Calculations on antiperovskite Sr3PbO in Pm-3m with PBEsol yield a Voigt–Reuss–Hill shear modulus of 37.70 GPa, a Young's modulus E in the Hill approximation of 89.02 GPa, an elastic modulus C11 of 92.09 GPa, an elastic modulus C12 of 23.61 GPa, an elastic modulus C44 of 40.21 GPa and a Poisson's ratio from the Hill-averaged bulk and shear moduli of 0.180. With PBE, we obtain for HfTiN2 in P-6m2 (on the lattice of HfZrN2) (remark: doubtful) an average band velocity magnitude at EF of 3.628 10⁵ m/s. Calculations on zinc-blende BP in F-43m (+1.5% biaxial strain in the (001) plane) with PBEsol yield a lowest Γ-point phonon frequency excluding acoustic modes (imaginary reported as negative) of 791.7 cm^-1, an orientationally averaged electronic relative permittivity εr,∞ of 9.329, a static refractive index n(0) averaged over directions of 3.054 and an optical birefringence (extraordinary minus ordinary) of -0.056. Experimentally, unstrained BP (F-43m) has a refractive index of 3.34 (at 458 nm, 298 K, Brewster angle). Experimentally, unstrained BP (zincblende, F-43m) has an electronic permittivity of 8.6. Calculations on marcasite-type FeSe2 with PBEsol (remark: without LO-TO splitting) yield a highest-frequency Γ mode without LO–TO splitting of 327 cm^-1. With PBEsol, we obtain for CaPd2Si2 in I4/mmm a bulk elastic modulus of 117 GPa. Calculations on trigonal HfTi2C2N in P-3m1 with r2SCAN yield a calculated band gap Eg of 0.00 eV. With PBEsol, we obtain for defect chalcopyrite CdIn2Te4 a Voigt–Reuss–Hill shear modulus of 14.32 GPa, a Young's modulus E in the Hill approximation of 36.30 GPa, an elastic modulus C11 of 36.85 GPa, an elastic modulus C12 of 18.91 GPa and an elastic modulus C13 of 21.01 GPa. With PBEsol, we obtain for rock-salt RbBr a V/N of 40.1 Å^3/atom. Experimentally, RbBr (Fm-3m) has a volume of 40.65 Å³/atom (diffraction). With PBEsol, we obtain for tetragonal Mg3S2Se in I-4m2 a V/N of 23.7 Å^3/atom. Calculations on tetragonal Li2CN2 in I4/mmm with PBEsol (remark: without LO-TO splitting) yield a highest-frequency Γ mode without LO–TO splitting of 2062 cm^-1. In experiments on it, the highest zone-centre phonon is 2035 cm⁻¹ (powder, diffuse-reflectance FTIR). Calculations on cubic AlAs with PBE yield a V/N of 23.9 Å^3/atom. In experiments on it, the volume is 22.67 Å³/atom (diffraction). Calculations on rhombohedral ZrGeC2 in R3m with r2SCAN yield a V/N of 14.3 Å^3/atom.